Simulation summary

| Crystal | Symmetry | Case | Theory | Remark | Volume [Å³ per atom] | experiment |
|---|---|---|---|---|---|---|
| cubic Cs2RbBiF6 | Fm-3m | (001) plane strained biaxially by +0.8% | DFT-PBE | - | 25.2 | unstrained Cs2RbBiF6 (Fm-3m): volume = 22.96 Å³/atom (diffraction) |
| TaW6 | I4/mmm | +1.5% biaxial strain in the (001) plane | PET-MAD-S 1.6 (machine-learned potential) | - | 16.5 | - |
| Li2Cd2NAs | R3m | at 10 GPa | DFT-PBEsol | - | 14.5 | - |
| monoclinic TaNb3P4 | C2 | (010) plane strained biaxially by -3% | PET-OMAD-S (machine-learned potential) | - | 15.1 | - |
| tetragonal MoVN2 | P4/mmm | pressure: 2.5 GPa | PET-MAD-S 1.6 (machine-learned potential) | - | 9.4 | - |
| hexagonal Pb3C2Ge | P63mc | - | DFT-PBEsol | - | 22.4 | - |
| HgMg7S6Te2 | P3m1 | - | DFT-PBEsol | - | 25.3 | - |
| tetragonal HfZr2TiO8 | P-4m2 | - | MACE-MPA-0 (machine-learned potential) | - | 11.3 | - |
| trigonal MnZn4S5 | P3m1 | (11-20) plane strained biaxially by -0.8% | DFT-PBE | - | 20.4 | - |
| cubic Mn6IrFeN2 | Fm-3m | - | DFT-PBE | - | 10.5 | - |
| cubic CaZrO3 | Pm-3m | - | WC | - | 13.7 | volume = 12.99 Å³/atom (diffraction) |
| rhombohedral ScAlN2 | R-3m | - | rVV10 | - | 10.2 | - |
| monoclinic Sn2S3Se | Cm | - | DFT (LDA) | - | 22.4 | - |
| B3P2As | I-4m2 | -1% uniaxial strain along [100] | DFT-r2SCAN | - | 12.2 | - |
| c-BP | - | (110) plane strained biaxially by -1.2% | DFT (LDA) | - | 11.1 | unstrained BP (F-43m): volume = 11.77 Å³/atom (diffraction) |
| monoclinic HfSn2TiO8 | C2/m | - | LAK | - | 12.0 | - |
| trigonal Si2CGe | P3m1 | uniaxial strain ∥ [0001]: -2.25% | CHGNet 0.3.0 (machine-learned potential) | doubtful: it relaxed to a cell whose proportions differ from the given one's by over 8% | 14.5 | - |
| monoclinic CoAuCu2Sn4 | P2/m | - | MACE-MPA-0 (machine-learned potential) | - | 19.8 | - |
| In2GaAlAs4 | Pmm2 | - | r2SCAN+D3(BJ) | - | 25.1 | - |
| tetragonal Hf3Mn | P4/mmm | - | PET-OMat-S (machine-learned potential) | - | 19.0 | - |
| orthorhombic TiTaSiGe | Pmmn | - | DFT-r2SCAN | - | 15.7 | - |
| monoclinic CsRbBi2F8 | P2/m | - | SevenNet-0+D3(BJ) (machine-learned potential) | - | 19.1 | - |
| hexagonal LuIn2Bi2As | P-6m2 | - | DFT (LDA) | - | 34.7 | - |
| orthorhombic Pb3CdSn2Se6 | Cmmm | - | DFT-PBEsol | - | 26.7 | - |
| NaInCl4 | R-3m | - | rev-vdW-DF2 | - | 24.4 | - |
| tetragonal ZrTi3NbN5 | I4mm | (001) plane strained biaxially by +1.2% | DFT-r2SCAN | - | 10.6 | - |
| rhombohedral PbGe | R3m | - | DFT-PBEsol | - | 31.5 | - |
| FeMn2 | P-3m1 | - | DFT-PBE | doubtful | 10.6 | - |
| trigonal Ti4Al2CN | P-3m1 | - | PET-OMAD-S (machine-learned potential) | - | 13.2 | - |
| trigonal AlSbO4 | P3121 | - | DFT-r2SCAN | - | 15.3 | - |
| MgZn3O4 | P-4m2 | +4.5% uniaxial strain along [110] | MACE-MPA-0 (machine-learned potential) | - | 12.5 | - |
| tetragonal KBiZr2O6 | P4/mmm | - | CHGNet 0.3.0 (machine-learned potential) | - | 14.5 | - |